Simulation summary

1. CoSbS (space group Pbca): GW (G₀W₀@r2SCAN) calculated min. direct gap 0.92 eV, quasi-particle pole strength at the valence band top 0.70, CBM quasiparticle weight Z 0.68, calculated SOC-corrected band gap 0.88 eV, calculated spin-orbit-corrected direct band-gap energy 0.93 eV; vs measured: band gap = 0.69 eV (thermal gap from high-temperature resistivity, Arrhenius fit of resistivity), optical gap = 0.62 eV (roughly, below 200 K, by extrapolating the optical absorption edge, on a single crystal)
2. tetragonal NiRu4Ga5 (space group No. 123): r2SCAN meta-GGA bulk modulus B0 215 GPa
3. CsCa(NO2)3 (space group R3): r2SCAN meta-GGA shortest N–O distance 1.25 Å, shortest Ca–O distance 2.51 Å, shortest Cs–O distance 3.17 Å
4. SrPd4Au2 (space group I4/mmm): r2SCAN meta-GGA modulus of rigidity 38.0 GPa, modulus of elasticity in tension 103 GPa, Poisson ratio (ν) 0.36, crystallographic density Dx 11.7 g/cm^3, bulk modulus (K) 124 GPa, universal anisotropy index (5G_V/GR + KV/KR − 6) 0.55
5. monoclinic TiTeO3F2 (space group No. 11): r2SCAN+rVV10 principal EFG component Vzz at the Ti site -1.09 ×10²¹ V/m², electric field gradient asymmetry η at the titanium nucleus 0.63, modulus of the titanium nuclear quadrupole coupling e²Qq/h 6.50 MHz, highest ν_NQR(Ti) 1.33 MHz
6. orthorhombic BaSn2Bi (space group No. 63): r2SCAN+rVV10 reflectivity at 450 nm 57 %, reflectivity at 550 nm 67 %, reflectivity at 633 nm 68 %, reflectivity at 650 nm 68 %
7. rhombohedral InTi4S8 (space group No. 166): r2SCAN meta-GGA volume per atom 21.4 Å³/atom
8. hexagonal Sr2Ni12P7 (space group No. 174): r2SCAN meta-GGA volume per atom 12.7 Å³/atom
9. trigonal CsAgB2Cl8 (space group No. 147): r2SCAN+rVV10 shortest B–Cl distance 1.86 Å, shortest Ag–Cl distance 2.77 Å, shortest Cs–Cl distance 3.52 Å
10. orthorhombic SrYAgSe3 (space group No. 63): r2SCAN+rVV10 bulk modulus B0 52 GPa
11. rhombohedral Ca2IBr3 (space group No. 166): r2SCAN + SOC spin splitting of the valence band 0.00 meV, α (VB spin splitting) 0.00 eV Å, conduction band spin-splitting energy 0.00 meV, spin-splitting strength α in the conduction band 0.00 eV Å
12. C3H7N2O4PS (space group P21/c): r2SCAN+rVV10 shortest H–O distance 1.01 Å, shortest H–N distance 1.02 Å, shortest C–H distance 1.08 Å, shortest C–N distance 1.32 Å, shortest P–O distance 1.51 Å, shortest C–S distance 1.73 Å
13. Ru3Ir5 (space group Pmm2): r2SCAN meta-GGA average Bader volume per Ru atom 13.1 Å³, average Bader volume per Ir atom 14.5 Å³
14. CsPtTeO6 (space group P312): r2SCAN meta-GGA stiffness coefficient c11 145 GPa, stiffness coefficient c12 80.5 GPa, stiffness coefficient c13 20.0 GPa, stiffness coefficient c33 55.9 GPa, stiffness coefficient c44 11.8 GPa, stiffness coefficient c15 -5.0 GPa
15. orthorhombic FeRh3 (space group No. 65): r2SCAN meta-GGA maximum local spin magnetic moment μ_spin within a sphere 3.35 Bohr magnetons
16. trigonal Ba2CaTe3 (space group No. 164): r2SCAN+rVV10 shifted to the HSE06 gap refractive index extrapolated to infinite wavelength 2.37, high-frequency dielectric constant ε∞ 5.62, real refractive index (589 nm) 2.58, Δn(λ → ∞) 0.013, birefringence (λ = 589 nm) 0.023, direct absorption edge (α = 1 μm⁻¹) 2.83 eV